DFT results

Crystal	Space group	lab value	Functional	Result
SiOI2	C2	-	hybrid DFT (HSE06)	calculated least direct gap 4.52 eV
Na₂SrCdSb₂	Pmc2₁, orthorhombic	-	hybrid DFT (HSE06)	calculated least direct gap 0.77 eV
NaZnAs	P6₃/mmc, hexagonal	-	DFT (r2SCAN)	calculated least direct gap 0.97 eV
LiVMo₃O₁₂	P1, triclinic	-	hybrid DFT (HSE06)	calculated least direct gap 3.37 eV
Si₂TeS₃	C2, monoclinic	-	hybrid DFT (HSE06)	calculated least direct gap 3.11 eV
orthorhombic Ca2Si	Pnma	band gap = 0.9 eV (298 K)	DFT (r2SCAN)	calculated least direct gap 0.54 eV
InTe	R3̄m, rhombohedral	InTe (tetragonal TlSe-type, I4/mcm): band gap = 0.4 eV (77 K, scanning tunnelling spectroscopy)	hybrid DFT (HSE06)	calculated least direct gap 1.00 eV
NaN₃	I4̄m2, tetragonal	-	hybrid DFT (HSE06)	calculated least direct gap 5.58 eV
Sr₃CaSb₂O	Immm, orthorhombic	-	hybrid DFT (HSE06)	calculated least direct gap 1.50 eV
NiAs-type MgSe	P6₃/mmc, hexagonal	MgSe (phase not stated): density = 4.21 g/cm³; MgSe (zinc blende, F-43m): band gap = 4.05 eV (300 K)	hybrid DFT (HSE06)	calculated least direct gap 3.39 eV; density 4.17 g/cm³; energy above competing phases 24 meV/atom
Zn₂SnGeO₆	R3, rhombohedral	-	hybrid DFT (HSE06)	calculated least direct gap 3.90 eV
Cd₂B₂O₅	P1̄, triclinic	-	hybrid DFT (HSE06)	calculated least direct gap 4.43 eV
SrCaNH	F4̄3m, cubic	-	hybrid DFT (HSE06)	calculated least direct gap 2.42 eV
Cs₂PtSb₂	Cmcm, orthorhombic	-	hybrid DFT (HSE06)	calculated least direct gap 1.43 eV
ZnI2	P-4m2	ZnI2 (I41/acd): band gap = 4.75 eV	hybrid DFT (HSE06)	calculated least direct gap 3.46 eV
CsLi(N₃)₂	I4̄2d, tetragonal	-	hybrid DFT (HSE06)	calculated least direct gap 5.84 eV
HfTiS4	P-3m1	-	hybrid DFT (HSE06)	calculated least direct gap 1.37 eV
K₂Mg(CO₃)₂	R3̄m, rhombohedral	-	hybrid DFT (HSE06)	calculated least direct gap 6.18 eV
Bi2ZrMoO8	C2	-	hybrid DFT (HSE06)	calculated least direct gap 2.63 eV; density 7.55 g/cm³
(BrCl)₂(BrF₃)	Cm, monoclinic	-	r2SCAN+rVV10	calculated least direct gap 2.10 eV
As5Te7I	Cm	-	hybrid DFT (HSE06)	calculated least direct gap 0.78 eV
CaGeP₂S₆	P2₁/c, monoclinic	-	hybrid DFT (HSE06)	calculated least direct gap 3.21 eV
CaAl₂P₂	R3̄m, rhombohedral	-	hybrid DFT (HSE06)	calculated least direct gap 2.35 eV
ScTeCl	Pmmn	-	r2SCANh	calculated least direct gap 1.52 eV; density 3.85 g/cm³